Computed values

MACE-MPA-0+D3(BJ) (machine-learned potential) predicts that SrHgPBr (Pmm2) (remark: without LO-TO splitting) has a highest zone-center phonon of 315 cm⁻¹. rigid-ion Morse (force field) predicts that orthorhombic ordered Sn0.5Ge0.5O2 (#65) (+3% biaxial strain in (001), no Poisson relaxation) (remark: without LO-TO splitting) has a highest zone-center phonon of 834 cm⁻¹. EAM (force field) gives cubic CoNi2Pd (#216) (remark: without LO-TO splitting) a highest zone-center phonon of 245 cm⁻¹. MACE-MPA-0+D3(BJ) (machine-learned potential) predicts that orthorhombic AlPS4 (aluminum thiophosphate) (#23) (+0.8% biaxial strain parallel to (001)) (remark: doubtful: it relaxed to a cell whose proportions differ from the given one's by over 8%; without LO-TO splitting) has a highest zone-center phonon of 568 cm⁻¹. PBE+D3 gives wurtzite cadmium selenide (#186) (uniaxial strain ∥ [0001]: +1.5%) (remark: without LO-TO splitting) a highest zone-center phonon of 182 cm⁻¹. PET-OMat-S (machine-learned potential) predicts that tetragonal ordered Zr0.5Ti0.5O2 (#115) (remark: without LO-TO splitting) has a highest zone-center phonon of 652 cm⁻¹. When Zr0.5Ti0.5O2 (zirconium titanate, Zr/Ti disordered, Pbcn) is measured, the highest zone-centre phonon is 790 cm⁻¹ (powder, Raman spectroscopy). SevenNet-0 (machine-learned potential) gives cubic perovskite cesium cadmium fluoride (#221) (-1% biaxial strain parallel to (001)) (remark: without LO-TO splitting) a highest zone-center phonon of 348 cm⁻¹. PET-OMat-S (machine-learned potential) predicts that tetragonal Co2Ni3Si10 (#139) (remark: without LO-TO splitting) has a highest zone-center phonon of 391 cm⁻¹.